Simulation summary

Zn2Hg2SeTe3 in P3m1 by MVS -> theoretical smallest valence-to-conduction band gap at the same k-point 0.964 eV
C₄TaWZr₂ in Pmm2 by r²SCAN-L -> volume per atom 12.3 Å3/atom
AuLiSi₂ in P6̄m2 by PBEsol (remark: doubtful: the cell is unstable against strain in DFT) -> C11 6.13 GPa, C12 8.65 GPa, C13 1.50 GPa, C33 306.4 GPa, C44 -8.40 GPa
F₆GaY in Fm3̄m by PBEsol -> bulk modulus 95 GPa
CuNaS in P6₃/mmc by PBEsol -> C13 18.91 GPa, C33 49.03 GPa, C44 17.04 GPa, polycrystalline Poisson's ratio ν (Hill average) 0.274, vL (polycrystal) 4.891 km/s, transverse wave speed cT in a polycrystalline solid 2.728 km/s
AsCsP₂Zn₄ in P4/mmm, in the unit cell of CsCd₄P₂As by PBEsol -> theoretical VBM–CBM gap 0.00 eV
Sn3H12GaN in R3m by vdW-DF2 -> conduction-band effective mass 0.51 m0
AuPd₂Zn₃ in P4/mmm by HISS -> lowest Γ-point phonon frequency excluding acoustic modes (imaginary reported as negative) 62.13 cm^-1
KSr₃Zn₂ in P4mm by SevenNet-0 (machine-learned potential) -> bulk modulus 14 GPa
CuGa₂PdSr in I4̄m2 by PBEsol -> density of states within about 0.2 eV of the Fermi energy 0.472 states/eV per atom, intraband plasma frequency ωp (isotropic average) 5.410 eV, free-carrier plasma energy in the ab plane 5.512 eV, bare c-axis plasma frequency ωp,c 5.199 eV, bulk resistivity × MFP, directional mean 12.72 10⁻¹⁶ Ω m², basal-plane ρλ 11.47 10⁻¹⁶ Ω m²
Mg2CdZnS4 in Amm2 by r2SCAN -> static k value 7.6
cadmium sulfide (CdS) in R3m by PBEsol -> lowest Γ-point phonon frequency excluding acoustic modes (imaginary reported as negative) 29.65 cm^-1, directionally averaged lattice thermal conductivity κL at 300 K 11.88 W m-1 K-1, κL perpendicular to c at 300 K 12.15 W m-1 K-1, average lattice thermal conductivity of the isotopically pure crystal at 300 K 12.41 W m-1 K-1; vs observed: CdS (P63mc): thermal conductivity 20 W/(m K) (283 K, handbook value); CdS (greenockite, P63mc): thermal conductivity 14 W/(m K) (in the basal plane)
B2 rhodium aluminide in Pm3̄m, biaxial ε∥ = +2%, (111) plane by LDA -> theoretical VBM–CBM gap 0.00 eV
Fe₃N₂ in I4/mmm by PBEsol+SOC (remark: not the ground state) -> density of states within about 0.4 eV of the Fermi energy 1.170 states/eV per atom, largest local magnetic moment (spin contribution) 2.513 Bohr magnetons, largest orbital moment magnitude on any atom 0.068 Bohr magnetons
Ba₃Bi₄Cu₂Mg₂ in P3̄m1 by TASK -> mh* (harmonic average over directions) 0.069 m0
barium metatantalate (BaTa₂O₆) in Pbam by r2SCAN -> volume per atom 13.9 Å3/atom
WOCl4 in P-1 by PET-OMAD-S+D3(BJ) (machine-learned potential) -> lowest Γ-point phonon frequency excluding acoustic modes (imaginary reported as negative) 39.40 cm^-1
GaHf₃Ru₂ in P4/mmm by r2SCAN -> lattice parameter a 3.257 Å, volumetric mass density 12.91 g/cm^3, mean nearest-neighbour distance 2.797 Å, average distance from Hf to its 14 nearest neighbors 3.010 Å
FeOSc₃ in Pm3̄m, (111)-plane biaxial strain: -1.5%, cell clamped out of plane by r²SCAN+rVV10 -> magnetization M 0.23 μB/atom
F₆RhTl in R3̄ by HSE06 (remark: doubtful) -> mh* (harmonic average over directions) 4.381 m0
Cd₃Se₂Te in P3m1 by LC-ωPBE -> theoretical smallest valence-to-conduction band gap at the same k-point 5.468 eV
NO₃Sc₄ in Pm3̄m by r2SCAN -> volume per atom 11.0 Å3/atom
GaPt₂Zn₂ in P3̄m1 by PBEsol -> lowest Γ-point phonon frequency excluding acoustic modes (imaginary reported as negative) 98.81 cm^-1, basal-plane ρe-ph at 300 K 11.83 μΩ·cm, ρc (phonon-limited, 300 K) 17.78 μΩ·cm, λe-ph 0.524, electron mean free path at 300 K 7.545 nm
Ag₂Ba₂OS₃ in Fmmm by MACE-MPA-0 (machine-learned potential) -> formation energy -1.11 eV/atom